According to MACE-MPA-0 (machine-learned potential), MgCd3S4 [P2_1/m, no. 11] has an E_form of -0.7 eV/atom.
According to hybrid DFT (HSE06), InN [P4_2/mnm, no. 136] (-1% (001) biaxial strain) has a calculated direct band gap of 0.876 eV, an energy relative to the unstrained structure of 2.029 meV per atom and a ⟨σ∥⟩ (tension positive) of -1.852 GPa. Experimentally, unstrained InN (P63mc) has a band gap of 0.7 eV (300 K, direct).
According to TPSS, Pb2SeS [P4/mmm] (-1.5% biaxial strain in the (001) plane) has a volume of 27 A^3/atom.
At the SCAN+rVV10 level, Li2HgGeS2Se2 [Fmm2, no. 42] ((001) biaxial strain, ε∥ = +2%, ε⊥ = 0) (remark: doubtful) shows a harmonic mean of the directional hole effective masses of 1.154 m₀.
At the PBEsol+DMFT level, Mn2PdNi6 [C2/m] shows a largest long-lived d-shell local moment in the paramagnetic state of 3.602 μ_B and a maximum instantaneous local moment of a d shell of 3.747 μ_B.
According to DFT (r2SCAN), Mo2CoGe [F-43m] has an E_form of 0.1 eV/atom.
According to PET-OMAD-S (machine-learned potential), CaPdO3 [P63mc] (remark: without LO-TO splitting) has a highest optical phonon frequency at Γ of 655 1/cm.
At the hybrid DFT (HSE06) level, YLuN2 [P-3m1, no. 164] shows a calculated direct band gap of 1.592 eV and a median optical excitation energy of 5.377 eV.
According to hybrid DFT (HSE06), La6Co2Pd [P-31m, no. 162] (P-31m atomic arrangement with 67% mixed pairs) has a calculated electronic band gap of 0.0 eV.
According to PET-OMAD-S (machine-learned potential), Nb4W5 [P-3m1, no. 164] has a lowest ω_opt(Γ) (< 0 if imaginary) of 95.93 1/cm.
According to hybrid DFT (HSE06), Na4CuCl5 [R3m, no. 160] has an E_form of -1.6 eV/atom.
At the optPBE-vdW level, In6GaBi [P4/mmm, no. 123] shows a mean density of states in a window of roughly ±0.2 eV centred on EF of 0.472 states/eV per atom.
According to r2SCAN+rVV10, Ge2STe3 [P-3m1, no. 164] (same cell size and shape as Hf2STe3) has a mean density of states in a window of roughly ±0.4 eV centred on EF of 0.483 states/eV per atom.
At the DFT (r2SCAN) level, Fe6TlSn [P4/mmm, no. 123] (without spin polarization) shows a volume of 13 A^3/atom.
At the vdW-DF2 level, PdInSb4 [P4/mmm, no. 123] shows a mean density of states in a window of roughly ±0.2 eV centred on EF of 0.447 states/eV per atom.
At the DFT (r2SCAN) level, Sr2NiWO6 [I4/m, no. 87] (uniaxially strained by +1% along [001]) shows a maximum site-projected spin moment of 1.688 μ_B. Experimentally, Sr2NiWO6 (I4/m) has an ordered moment of 1.9 μB (for Ni, give or take 0.2, at 1.5 K, by neutron diffraction, on a powder).
At the MEAM (force field) level, Pd3Co [P6_3/mmc, no. 194] (+1.5% (0001) biaxial strain) shows a volume of 14 A^3/atom.
At the hybrid DFT (HSE06) level, ZnN6 [C2] (-2% biaxial strain in the (001) plane) (remark: doubtful) shows a CBM effective mass of 1.37 m₀.
According to DFT (PBEsol), Mg3S2Se [P-4m2, no. 115] has an E_form of -1.3 eV/atom.
At the hybrid DFT (HSE06) level, Nb4W2CoPt [R-3m, no. 166] (remark: doubtful: it includes the strain energy of another functional's geometry) shows an E_form of -0.2 eV/atom.
According to hybrid DFT (HSE06), InAl4P2As3 [I-4m2] has a c13 of 57.84 GPa, a c33 of 115.4 GPa, a c44 of 54.47 GPa, a Poisson's ratio (Voigt–Reuss–Hill average) of 0.267, an empirically predicted hardness HV of 6.476 GPa and a longitudinal sound speed in the polycrystalline material of 6.040 km s⁻¹.
At the DFT (PBEsol) level, Al3InP4S12Se4 [P1] shows an E_form of -0.5 eV/atom.
According to hybrid DFT (HSE06), SrCuSe2 [Cmcm, no. 63] (-2.4% (001) biaxial strain) has a calculated electronic band gap of 0.0 eV.
According to DFT (PBEsol), SrAu4Bi4 [I4/m, no. 87] has a mean density of states in a window of roughly ±0.2 eV centred on EF of 0.323 states/eV per atom.